Computed values

Within PET-OMat-S+D3(BJ) (machine-learned potential), Li₂Se (Fm3̄m) (at 4 GPa) is found to have a volume of 15 Å³/atom. Experiment gives Li2Se (Fm-3m) at ambient pressure a volume of 18.05 Å³/atom (diffraction).

Sn3SO6 (Cmcm) was studied in r²SCAN+rVV10, where its volume equals 16 Å³/atom.